## AgCr3O8 [C2/m, No. 12]
G0W0@HSE06 results
G0W0/HSE06 lowest spin-allowed direct bandgap: 2.81 eV
exchange splitting of the conduction band minimum from G0W0 on top of HSE06: 0.00 eV
HSE06+G0W0 band gap: 2.79 eV
exchange splitting of the valence band maximum from G0W0 on top of HSE06: 0.00 eV

## Mn5O8 [C2/m, No. 12]
G0W0@HSE06 results
G0W0/HSE06 lowest spin-allowed direct bandgap: 2.83 eV
exchange splitting of the conduction band minimum from G0W0 on top of HSE06: 0.00 eV
HSE06+G0W0 band gap: 2.83 eV
exchange splitting of the valence band maximum from G0W0 on top of HSE06: 0.00 eV

## nickel tungstate (NiWO4) [P2/c, No. 13]
G0W0@HSE06 results
G0W0/HSE06 lowest spin-allowed direct bandgap: 4.68 eV
exchange splitting of the conduction band minimum from G0W0 on top of HSE06: 0.00 eV
HSE06+G0W0 band gap: 4.60 eV
exchange splitting of the valence band maximum from G0W0 on top of HSE06: 0.00 eV
experiment: optical gap 3.0 eV (from a Tauc plot that assumes an indirect gap, at room temperature, by optical absorption, on a platelet of compacted powder)

## MnFe2O4 [Imma]
G0W0@HSE06 results
G0W0/HSE06 lowest spin-allowed direct bandgap: 2.67 eV
exchange splitting of the conduction band minimum from G0W0 on top of HSE06: 0.79 eV
HSE06+G0W0 band gap: 1.85 eV
exchange splitting of the valence band maximum from G0W0 on top of HSE06: 1.94 eV
experiment: MnFe2O4 (Fd-3m): band gap 1.5 eV (nanostructure, 6 nm, diffuse reflectance)

## murdochite-type Ni6MnO8
G0W0@HSE06 results
G0W0/HSE06 lowest spin-allowed direct bandgap: 4.08 eV
exchange splitting of the conduction band minimum from G0W0 on top of HSE06: 0.70 eV
HSE06+G0W0 band gap: 3.96 eV
exchange splitting of the valence band maximum from G0W0 on top of HSE06: 0.07 eV

## monoclinic cupric oxide
G0W0@HSE06 results
G0W0/HSE06 lowest spin-allowed direct bandgap: 3.44 eV
exchange splitting of the conduction band minimum from G0W0 on top of HSE06: 0.00 eV
HSE06+G0W0 band gap: 3.30 eV
exchange splitting of the valence band maximum from G0W0 on top of HSE06: 0.00 eV

## Mn2AlCr3S8 [R-3m, No. 166]
G0W0@HSE06 results
G0W0/HSE06 lowest spin-allowed direct bandgap: 3.07 eV
exchange splitting of the conduction band minimum from G0W0 on top of HSE06: 0.00 eV
HSE06+G0W0 band gap: 2.88 eV
exchange splitting of the valence band maximum from G0W0 on top of HSE06: 0.00 eV

## ZnVP2S6 [C2, No. 5]
G0W0@HSE06 results
G0W0/HSE06 lowest spin-allowed direct bandgap: 3.03 eV
exchange splitting of the conduction band minimum from G0W0 on top of HSE06: 0.00 eV
HSE06+G0W0 band gap: 2.97 eV
exchange splitting of the valence band maximum from G0W0 on top of HSE06: 0.00 eV